DFT results

1. ruthenium, +0.8% (0001) biaxial strain: LDA average volume per atom 13 A^3/atom; vs expt.: unstrained Ru (P63/mmc): volume 13.55 Å³/atom (diffraction)
2. V5W3Pd4 [I4mm], I4mm order with 33% unlike pairs: PET-OMat-S (machine-learned potential) average volume per atom 15 A^3/atom
3. NbInF3 [Pm-3m]: r²SCAN (remark: doubtful: two programs disagree under PBEsol) average volume per atom 16 A^3/atom
4. hafnium disulfide [P42/nmc, #137]: rev-vdW-DF2 average volume per atom 20 A^3/atom